First-principles data

| Compound | Symmetry | Case | Method | Remark | Result | experiment |
|---|---|---|---|---|---|---|
| AuGeSb | P3m1 | - | SOGGA | - | formation energy 0.00 eV per atom | - |
| strontium platinum silicide SrPt$_{3}$Si$_{2}$ | P6/mmm, no. 191 | using the SrPt$_{3}$Ga$_{2}$ cell parameters | PET-MAD-S 1.6 (machine-learned potential) | - | lowest optical phonon at the zone centre (negative if imaginary) -27.00 cm⁻¹ | - |
| intermetallic Hf$_{3}$AuCu$_{2}$ | P4/mmm, no. 123 | - | vdW-DF-cx | doubtful: it includes the strain energy of another functional's geometry | formation energy -0.21 eV per atom | - |
| scandium aluminum nitride Sc$_{2}$AlN$_{3}$ | C2/m, no. 12 | - | DFT-PBEsol | - | formation energy -1.75 eV per atom | - |
| indium telluride In$_{2}$Te$_{5}$ | I4/m, no. 87 | (001) biaxial strain, ε = -1.5% | HSE12s | - | volume 35.0 Å³ per atom | unstrained In2Te5 (C2/c): volume = 35.19 Å³/atom (diffraction) |
| InGa$_{3}$P$_{2}$Sb$_{2}$ | Pm, no. 6 | - | DFT-PBEsol | without LO-TO splitting | highest zone-center phonon 328 cm⁻¹ | - |
| molybdenum oxide Mo$_{2}$O$_{3}$ | R$\bar{3}$c, no. 167 | - | DFT-r2SCAN | - | volume 10.4 Å³ per atom | - |
| TiW2NbC4 | Pmm2 | - | DFT-PBEsol | - | volume 10.3 Å³ per atom | - |
| calcium rhodium chloride CaRhCl$_{6}$ | R$\bar{3}$m, no. 166 | - | SevenNet-l3i5 (machine-learned potential) | doubtful: it relaxed to a cell whose proportions differ from the given one's by over 8% | volume 37.1 Å³ per atom | - |
| Fr$_{2}$MoOI$_{5}$ | I4mm, no. 107 | uniaxial strain ε = -1.5% along [110] | DFT-HSE06 | not the ground state; without LO-TO splitting | highest zone-center phonon 1027 cm⁻¹ | - |
| cadmium mercury zinc telluride CdHgZn$_{2}$Te$_{4}$ | Amm2, no. 38 | - | Stillinger-Weber (force field) | - | volume 31.0 Å³ per atom | - |
| intermetallic CaNi$_{3}$Al$_{2}$ | P6/mmm, no. 191 | at 4 GPa | SevenNet-l3i5 (machine-learned potential) | without LO-TO splitting | highest zone-center phonon 422 cm⁻¹ | - |